DFT-r2SCAN predicts that Zr<sub>3</sub>NiRhPtAl<sub>3</sub> (space group P-6) has a bulk modulus B of 158 GPa.
r2SCAN+U gives MgZnMnF6 (space group P-31c) a bulk modulus B of 97 GPa.
Measurements on MoAlB (Cmcm) find a bulk modulus of 232.9 GPa (layered orthorhombic MoAlB, ceramic, 300 K, resonant ultrasound spectroscopy). DFT-r2SCAN gives MoAlB MAB phase (space group Cmcm) a bulk modulus B of 225 GPa.
DFT-r2SCAN predicts that Rb<sub>8</sub>Tl<sub>11</sub> (space group R-3c) has a bulk modulus B of 10 GPa.
DFT-r2SCAN predicts that Y<sub>3</sub>Ir<sub>7</sub>Zn<sub>2</sub> (space group R-3m) has a bulk modulus B of 201 GPa.
DFT-r2SCAN predicts that Mg<sub>6</sub>Pd<sub>5</sub>Cu (space group Immm) has a bulk modulus B of 98 GPa.
DFT-r2SCAN predicts that Sc<sub>2</sub>AsSe (space group R-3m) has a bulk modulus B of 88 GPa.
DFT-r2SCAN gives HfZnAl2 (space group P4/mmm) a bulk modulus B of 116 GPa.
DFT-r2SCAN predicts that Zr<sub>3</sub>ZnGa<sub>3</sub> (space group C2/m) has a bulk modulus B of 122 GPa.
r2SCAN+rVV10 predicts that MnTeS<sub>4</sub> (space group P2/m) has a bulk modulus B of 35 GPa.
r2SCAN+rVV10 gives SrCuTaS<sub>4</sub> (space group P2<sub>1</sub>/m) a bulk modulus B of 24 GPa.
DFT-r2SCAN predicts that Zr<sub>2</sub>NiPdAg<sub>2</sub>In<sub>2</sub> (space group P-4m2) has a bulk modulus B of 133 GPa.
DFT-r2SCAN predicts that BaAlSiF (space group P4/nmm) has a bulk modulus B of 55 GPa.
r2SCAN+rVV10 predicts that Na<sub>4</sub>SnSe<sub>4</sub> (space group P-42<sub>1</sub>c) has a bulk modulus B of 25 GPa.
r2SCAN+rVV10 predicts that C2H7NO3S (space group P21/c) has a bulk modulus B of 23 GPa.
DFT-r2SCAN gives SrSeO<sub>4</sub> (space group Cmcm) a bulk modulus B of 52 GPa.